Crystal & Symmetry & Theory & V/N [Å³/atom] & lab value \\
\hline
LiBS2 (lithium metathioborate) & #122 & DFT (PBEsol) & 14.5 & - \\
NaBF4 (sodium fluoborate) & #88 & r2SCAN+rVV10 & 10.4 & NaBF4 (Cmcm): volume 12.11 Å³/atom (diffraction) \\